Calculated properties

compound; space group; method; remark; theoretical energy band gap [eV]; measured
monoclinic In6Se7; #11; DFT-HSE06; -; 0.32; band gap = 0.77 eV (20 K, microtransmittance)
monoclinic ScBiS2; #15; DFT-HSE06; -; 0.00; -
orthorhombic CdHgTeS; #26; G0W0 with spin-orbit coupling; -; 0.57; -
rhombohedral Ti3CrSe8; #166; r²SCAN+rVV10; -; 0.00; -
hexagonal InFeO3; -; DFT-HSE06; -; 3.10; -
CuMnVO4; Cmcm; r²SCAN+U+rVV10; -; 1.82; -
BaNd2S4; I-42d; DFT-HSE06; 4f levels left out; 2.77; -
trigonal Al2Ga4O9; #165; DFT-HSE06; -; 5.59; -
hexagonal Sb2Si3O9; #176; DFT-HSE06; -; 5.52; -
tetragonal GaMg2LiTe4; #121; DD-r²SCANH with spin-orbit coupling; -; 2.87; -
orthorhombic SrCaC2O6; #26; DFT-HSE06; -; 6.79; -
monoclinic Bi15YO24; #6; DFT-HSE06; -; 2.44; -
tetragonal Mn5SiB2; #140; DFT-r2SCAN; -; 0.00; band gap = 0 eV (metallic, no gap)
Rb2MgWO2(AsO4)2; P1; DFT-HSE06; -; 4.73; -
CsC4O3N2H4Br; P21/c; DFT-HSE06; -; 4.44; -
triclinic ScRbHBP2O9; #2; DD-RSH-CAM with spin-orbit coupling; -; 10.18; -